First-principles data

CSi₃ (P3m1, No. 156) was studied in Tersoff (force field), where its volume per atom equals 14.4 Å³/atom. Within CHGNet 0.3.0 (machine-learned potential), orthorhombic tridymite (SiO2) (C2221) is found to have a volume per atom of 16.0 Å³/atom. Measurements on SiO2 (C2221) find a volume of 15.08 Å³/atom (diffraction). CsCl-type LaHg (Pm-3m) was studied in MACE-MPA-0 (machine-learned potential), where its volume per atom equals 30.1 Å³/atom. Experiment gives LaHg (Pm-3m) a volume of 28.25 Å³/atom (diffraction). Within SevenNet-0 (machine-learned potential), Li2CaSiO4 (I-42m) is found to have a volume per atom of 10.6 Å³/atom. Experimentally, it has a volume of 10.33 Å³/atom (diffraction). Within PBE+D3, rhombohedral dibismuth triselenide is found to have a volume per atom of 29.3 Å³/atom. Experiment gives it a volume of 28.38 Å³/atom (diffraction). ordered AlP₀.₂₅As₀.₇₅ (I-42m, No. 121) was studied in DFT-LDA, where its volume per atom equals 21.8 Å³/atom. ordered Mg₀.₇₅Zn₀.₂₅S (Pm-3m, No. 221) (at p = 6 GPa) was studied in PET-OMat-S (machine-learned potential), where its volume per atom equals 16.4 Å³/atom. Within MACE-MPA-0 (machine-learned potential), NbO2 (I41/amd) is found to have a volume per atom of 12.8 Å³/atom. Experimentally, NbO2 (I41/a) has a volume of 11.69 Å³/atom (diffraction). Mn2Zn2Ga2O7 (P63/mmc) was studied in PBE+U, where its volume per atom equals 12.2 Å³/atom. La₂O₆ScTi (P4/mmm, No. 123) was studied in DFT (PBEsol), where its volume per atom equals 12.5 Å³/atom. Within DFT (PBE), AgCl₆K₂Lu (Fm-3m, No. 225) (at p = 4 GPa) is found to have a volume per atom of 26.6 Å³/atom. Within PET-MAD-S 1.6 (machine-learned potential), WGe2 (I4/mmm) (at 1.5 GPa) is found to have a volume per atom of 14.9 Å³/atom. Within DFT (PBE), Ag₃Al (Pm-3m, No. 221) is found to have a volume per atom of 17.1 Å³/atom. Co2PdNi (Cmmm) was studied in MACE-MPA-0 (machine-learned potential), where its volume per atom equals 12.2 Å³/atom. Within DFT (PBEsol), zinc-blende MgSe (F-43m) is found to have a volume per atom of 26.2 Å³/atom. diantimony triselenide (Pnma, No. 62) ((100) in-plane biaxial strain of -1.5%) was studied in PET-MAD-S 1.6+D3(BJ) (machine-learned potential), where its volume per atom equals 27.5 Å³/atom. In experiments on unstrained Sb2Se3 (Pnma), the volume is 26.92 Å³/atom (diffraction). Cd2ZnTe3 (Cmc21) (+1% biaxial strain in the (010) plane) was studied in SevenNet-0 (machine-learned potential), where its volume per atom equals 34.3 Å³/atom. Within DFT (PBEsol), Ti (P6/mmm) (+0.8% biaxial strain in the (11-20) plane) is found to have a volume per atom of 16.6 Å³/atom. Experimentally, unstrained Ti (P63/mmc) has a volume of 17.66 Å³/atom (diffraction). Within DFT (PBE), LuO₆SeTi (P312, No. 149) (at p = 8 GPa) is found to have a volume per atom of 11.2 Å³/atom. CoHf₂Pt₂Si₄ (Imm2, No. 44) was studied in DFT (PBEsol), where its volume per atom equals 16.6 Å³/atom. rutile GeO2 (P42/mnm) (started as rutile) was studied in MACE-MPA-0 (machine-learned potential), where its volume per atom equals 9.7 Å³/atom. As measured, it has a volume of 9.23 Å³/atom (diffraction). rock-salt TiN (Fm-3m) (-0.75% biaxial strain in the (001) plane) was studied in DFT (PBEsol), where its volume per atom equals 9.2 Å³/atom. In experiments on unstrained TiN (Fm-3m), the volume is 9.51 Å³/atom (diffraction). CdS₂Sn (P-6m2, No. 187) was studied in rev-vdW-DF2, where its volume per atom equals 30.2 Å³/atom. Within SevenNet-l3i5 (machine-learned potential), Al₂InO₆Sc (Imm2, No. 44) is found to have a volume per atom of 10.0 Å³/atom.